Computed values

At the LDA level, Co2Hf3Si4 (C2/m) shows a density of states within about 0.4 eV of the Fermi level of 0.574 states/eV per atom.
According to AM05, Co2GeZn (P4/mmm) has a density of states within about 0.4 eV of the Fermi level of 0.608 states/eV per atom.
According to rVV10, S6Se2Ta3W (Imm2) has a density of states within about 0.4 eV of the Fermi level of 0.540 states/eV per atom.
At the r²SCAN level, a neutral missing Pd atom (next to 8 Pd and 4 Ta) in BiPd6Ta (P4/mmm) (relative to the pure elements, supercell of 32 atoms) shows a formation energy of 1.82 eV.
According to HSE, Si4Ti2V3 (P21/c) has a calculated band gap of 0.00 eV.
At the mBEEF level, a Zr dopant on an Al site in A15 AlMo3 (1 in every 8 substituted) shows a substitution energy of 2.07 eV.
At the HSE12s level, the neutral O interstitial in PoS (P1) (cell size N_atoms = 24) shows a calculated widest gap near the Fermi level of 0.894 eV and a calculated gap between filled and empty levels of 0.894 eV.
According to GGA-PBEsol, a (100) film of BiBrMgS2 (~13 Å thick, indexed on the ordered crystal's axes, outermost Bi replaced by Sb) has a mean distance to the nearest neighbour of 2.527 Å, a height between the outermost atoms of 10.86 Å and a distance from a replaced site to the nearest atom of the rest of the film of 2.380 Å.
According to r²SCAN, FrSnTe3 (P-1) has a calculated smallest direct gap of 1.176 eV.
According to mTASK, the (001) surface of SrPd5Bi2 (Immm) (17.2 Å film) has a work function of 3.90 eV.
According to BEEF-vdW, a Zn dopant on a B site in BBaLiO3 (P21/c) (25% Zn-doped) has a net spin moment of the cell of 1 μB and a largest spin moment on one atom of 0.370 μB.
At the r2SCAN+SOC level, the RhSn2 (1 0 1) surface (I4/mcm) (film 10.6 angstroms in thickness) shows a surface energy of 0.85 J/m².
At the GAM level, Br4Cs2I2Sn (I4/mmm) (remark: doubtful) shows a mean electronic relative permittivity of 3.500 and a long-wavelength refractive index (mean over directions) of 1.871.
At the TM level, full-Heusler AlCo2Fe shows a density of states within about 0.4 eV of the Fermi level of 0.296 states/eV per atom, a spin polarisation near the Fermi level of 42.55 % and a largest spin moment on one atom of 2.748 μB. Experiment gives CoFe0.5Al0.5 (Pm-3m) an ordered moment of 2.68 μB (film, 10 nm, for Fe, 300 K, XMCD sum rules).
According to HSE, CoSi (Pnma) has a magnetic moment of 0.30 μB per atom.
According to GGA-PBEsol, the Ir4MgSc5 (1 1 0) surface (P4/mmm) (film 8.9 angstroms in thickness) has a density of states within about 0.2 eV of the Fermi level of 0.726 states/eV per atom.